Computed values

Crystal & Symmetry & System & Functional & Remark & Result & experimental value \\
\hline
AuAg$_2$K$_3$F$_6$ & C2/m & - & AK13 & - & electron effective mass m* 2.43 mₑ & - \\
In2AlP2Sb & P3m1 & - & hybrid DFT (HSE06) & doubtful & calculated E$_g$ 0.20 eV & - \\
SnCSi & P3m1 & - & MS2 & doubtful: it includes the strain energy of another functional's geometry & formation enthalpy 0.71 eV per atom & - \\
LaBa$_2$AsO$_6$ & C2/m & - & r2SCAN+D3(BJ)-ATM & - & static dielectric constant 22.5 & - \\
Al$_2$Ga$_2$N$_3$As & P3m1 & +2% biaxial strain in the (0001) plane & LAK & - & calculated E$_g$ 0.00 eV & - \\
GaCoBa$_2$ & R3m & - & hybrid DFT (HSE06) & - & average volume per atom 35.7 A^3/atom & - \\
AuRu & P$\bar{3}$m1 & - & hybrid DFT (HSE06) & - & elastic constant C$_{13}$ 114.9 GPa; elastic constant C$_{33}$ 265.7 GPa; elastic constant C$_{44}$ 28.83 GPa; VRH Poisson's ratio 0.352; isotropic aggregate V$_P$ 4.276 km/s; S-wave velocity of the polycrystalline material 2.044 km/s & - \\
ZrMoS4 & Cm & - & DFT (r2SCAN) & - & density of states within about 0.2 eV of the Fermi energy 0.542 states/eV per atom & - \\
hafnium oxide (HfO$_2$) & Pmn2$_1$ & - & HSE06+BSE & - & E$_b$ (lowest direct exciton) 0.777 eV; lowest dipole-allowed exciton energy 5.309 eV; 589 nm refractive index with excitonic contributions included 2.156 & HfO2 (phase not stated): refractive index 1.95 (infrared) \\
Au$_2$Ca$_2$AsP & P3m1 & - & optB88-vdW & - & calculated E$_g$ 0.00 eV & - \\
ZnCo$_4$Sc & F$\bar{4}$3m & - & PBEsol+DMFT & - & largest lasting magnetic moment of any d shell in the paramagnetic regime 0.551 Bohr magnetons; largest instantaneous d-shell moment m$_{inst}$ 1.509 Bohr magnetons; m*/m$_{band}$ 1.949 & - \\
beta-lead dioxide & P4$_2$/mnm & +1.5% uniaxial strain along [100], other dimensions held & SOGGA & without LO-TO splitting & highest optical phonon frequency at Γ 604 cm⁻¹ & unstrained PbO2 (P42/mnm): highest zone-centre phonon 653 cm⁻¹ (Raman) \\
WNbZrN$_3$ & P$\bar{3}$m1 & - & DFT (r2SCAN) & - & average volume per atom 10.9 A^3/atom & - \\
AgCs$_5$O$_2$Te & P4/mmm & - & PBEsol+U & - & calculated E$_g$ 1.19 eV & - \\
CaSrBaAs$_2$ & Cmc2$_1$ & - & DFT (PBEsol) & doubtful & static dielectric constant 18.4 & - \\
SnIn$_2$Au$_3$ & R32 & - & TM & doubtful: it relaxed to a cell whose proportions differ from the given one's by over 8% & density of states within about 0.2 eV of the Fermi energy 0.405 states/eV per atom & - \\
Ag$_4$AuRh & Pmmm & - & DFT (r2SCAN) & - & formation enthalpy 0.09 eV per atom & - \\
LiNa$_2$H$_3$I$_2$ClBr$_3$ & P1 & - & DFT (PBEsol) & - & highest phonon frequency at q = 0 for the cell used in the calculation 2109 cm⁻¹ & - \\
SbAsO4 & I41/a & - & DFT (LDA) & - & hole conductivity effective mass (directional harmonic mean) 0.995 mₑ; G$_H$ 17.28 GPa; Young's modulus (Voigt–Reuss–Hill average) 49.98 GPa; elastic constant C$_{11}$ 218.8 GPa; elastic constant C$_{12}$ 174.1 GPa & - \\
magnesium metasilicate (MgSiO$_3$) & C2/m & - & DFT (r2SCAN) & without LO-TO splitting & highest optical phonon frequency at Γ 1050 cm⁻¹ & MgSiO3 (R-3): highest zone-centre phonon 802 cm⁻¹ (powder, 293 K, Raman spectroscopy) \\
GaInSbAs & P4/nmm & - & DFT (LDA) & doubtful & density of states within about 0.2 eV of the Fermi energy 0.355 states/eV per atom & - \\
GaCoGe & F$\bar{4}$3m & - & PET-OMat-S (machine-learned potential) & without LO-TO splitting & highest optical phonon frequency at Γ 213 cm⁻¹ & - \\
V$_2$InLuO$_8$ & I$\bar{4}$m2 & - & DFT (r2SCAN) & - & electron effective mass m* 2.14 mₑ & - \\
In$_5$AlFe$_4$Mn$_2$ & I4/mmm & - & DFT (PBEsol) & - & theoretical density 8.398 g cm⁻³; mean distance to the closest neighbouring atom 2.671 Å; lattice parameter a 4.498 Å; unit cell dimension c 18.26 Å; mean bond length at the Al site for 8-fold coordination 2.589 Å; mean bond length at the In site for 8-fold coordination 2.746 Å & - \\
Hf5ZrO6 & P-6 & +3% shear strain between [1-100] and [0001] & SevenNet-0 (machine-learned potential) & - & lowest zone-center optical phonon frequency (negative if imaginary) 80.43 cm⁻¹ & - \\
VTlF$_6$ & R$\bar{3}$m & - & DFT (PBEsol) & - & calculated E$_g$ 2.14 eV & - \\
InTi2C & R3m & - & hybrid DFT (HSE06) & - & density of states within about 0.2 eV of the Fermi energy 0.220 states/eV per atom; average Fermi velocity 5.922 10⁵ m/s & - \\
Rb$_2$K$_2$Cs$_4$Se$_3$S & Fmm2 & - & GAM & - & average volume per atom 47.5 A^3/atom & - \\
GaTaO4 & Cmmm & - & DFT (LDA) & - & formation enthalpy -2.84 eV per atom & - \\
Ga2AlBP4 & P3m1 & +3% biaxial strain in the (10-10) plane & r2SCAN+rVV10+SOC & - & E(ε) − E(0) 22.07 meV per atom; mean in-plane normal stress in the tension-positive convention 6.250 GPa & - \\
Hf$_2$SSe$_3$ & P$\bar{1}$ & on the lattice of Ti2SSe3 & r2SCAN+rVV10 & without LO-TO splitting & highest optical phonon frequency at Γ 331 cm⁻¹ & - \\
RhNiF$_6$ & R$\bar{3}$ & +2.4% biaxial strain in the (0001) plane, other dimensions held & DFT (PBEsol) & without LO-TO splitting & highest optical phonon frequency at Γ 550 cm⁻¹ & - \\